Crystal & Symmetry & Case & Theory & Theoretical band gap [eV] & observed \\
\hline
Ba₄BiSb & I4mm & - & HSE06 & 0.00 & - \\
NaNO₂ (sodium nitrite) & Imm2 & (110) surface plane, 15.2 Å film & HSE06@PBE & 4.36 & bulk NaNO2 (Imm2): optical gap = 3.14 eV (293.15 K, optical absorption edge) \\
Ni₃Sn₂Sb₂(001) surface & C2/m & 5.2 Å film & PBE & 0.00 & - \\
MgZnO2 & R-3m & (10-10) surface, 4.3 Å film & r2SCAN & 1.14 & MgZnO2 (alloy, P63mc): band gap = 4.5 eV (film) \\
Al₂GaP₃ & Cmc2₁ & - & HSE06+D3(BJ) & 2.47 & - \\
Mo3TeSe5 & - & sheet & PBE0@PBE & 2.52 & - \\
polar orthorhombic zirconium oxide(100) surface & - & 5.3 Å film & HSE06@PBE & 5.66 & bulk ZrO2 (phase not stated): band gap = 5.8 eV (indirect) \\
wurtzite mercury(II) telluride(101̄0) surface & - & 12.0 Å film & PBE & 0.40 & bulk HgTe (F-43m): band gap = 0 eV (a semimetal, at an unstated temperature) \\